Computed values

DFT-PBEsol run on Al₂CoNi [#123], at 6 gigapascals finished: average volume per atom = 11.1 Å^3/atom
WC run on PbTiO3 [P4mm], +3.6% biaxial strain in the (100) plane finished: average volume per atom = 12.9 Å^3/atom; vs measured: unstrained PbTiO3 (P4mm): volume = 12.63 Å³/atom (diffraction)
SevenNet-0 (machine-learned potential) run on molybdenum monoarsenide [#194] finished: average volume per atom = 16.5 Å^3/atom
PBE+D3(BJ) run on MoS₂Se₂V [#187], biaxially strained by +0.75% in the (0001) plane finished: average volume per atom = 18.2 Å^3/atom
EAM (force field) run on AgAuPt₂ [#12] finished: average volume per atom = 15.6 Å^3/atom
SevenNet-l3i5 (machine-learned potential) run on rutile tin dioxide finished: average volume per atom = 12.6 Å^3/atom; vs measured: volume = 11.97 Å³/atom (diffraction)
MACE-MPA-0 (machine-learned potential) run on indium antimonide [#59], biaxially strained by -0.5% in the (100) plane finished: average volume per atom = 28.2 Å^3/atom; vs measured: unstrained InSb (F-43m): volume = 33.85 Å³/atom (diffraction)
DFT-PBEsol run on AgCo [#166] finished: average volume per atom = 13.7 Å^3/atom